compound & space group & functional & theoretical band gap [eV] & experimental value \\
\hline
SrZn & Pnma & r2SCAN & 0.00 & - \\
AlCuSi$_2$As$_4$ & Pc, #7 & HSE06 & 0.64 & - \\
OsZrP & P$\bar{6}$2m, #189 & r2SCAN & 0.00 & band gap = 0 eV (C22 (Fe2P type), a metal, no gap) \\
K2HgO2 & I4/mmm & r2SCAN & 2.48 & - \\
AlAgS$_2$ & P$\bar{4}$m2, #115 & DD-r2SCANH with spin-orbit coupling & 3.30 & AlAgS2 (I-42d): band gap = 3.13 eV (single crystal, room-temperature gap) \\
ThSnB & P63/mmc & PBE & 0.00 & - \\
La2NiOsSi6 & P4mm & r2SCAN+rVV10 & 0.00 & - \\
RhNb$_3$H & P4$_2$/mmc, #131 & r2SCAN+rVV10 & 0.00 & - \\
TlSCN & Pbcm, #57 & HSE06 & 2.44 & - \\
NaZr2Te3 & R3m & PBEsol & 0.00 & - \\
CaLa2B10O19 & C2 & HSE06 & 7.58 & band gap = 8.3 eV \\
alpha-Rh$_2$O$_3$ & - & GW (G0W0@r2SCAN) & 1.61 & optical gap = 1.22 eV (Rh2O3-I, corundum, indirect, weak transition near 830 nm, reflectance) \\
Ca$_4$Sr$_2$N$_3$Cl$_3$ & P$\bar{3}$m1, #164 & HSE06 & 3.21 & - \\
D022 Pt$_3$V & I4/mmm, #139 & r2SCAN & 0.00 & - \\
LuRbCs$_2$F$_6$ & Fm$\bar{3}$m, #225 & HSE06 & 8.20 & - \\
AlI$_2$Br & Cmc2$_1$, #36 & r2SCAN+D4 & 3.65 & - \\
α-AgGaO2 & R-3m & DD-r2SCANH with spin-orbit coupling & 2.49 & band gap = 2.4 eV (α) \\
LiAu2Zn & Fm-3m & r2SCAN & 0.00 & - \\
ZnCaNF & P4/nmm, #129 & HSE06 & 2.24 & - \\
PtLu$_2$H$_2$Se & P$\bar{6}$m2, #187 & r2SCAN+D3 & 0.84 & - \\
MgSc2S4 & Fd-3m & HSE06 & 2.63 & band gap = 3.0 eV (powder, 300 K, optical) \\
CaIr2Ge2 & I4/mmm & r2SCAN & 0.00 & - \\
ScBiO$_4$ & C2/c, #15 & r2SCAN & 1.30 & - \\
LaScS3 & Cmcm & DD-r2SCANH with spin-orbit coupling & 1.51 & - \\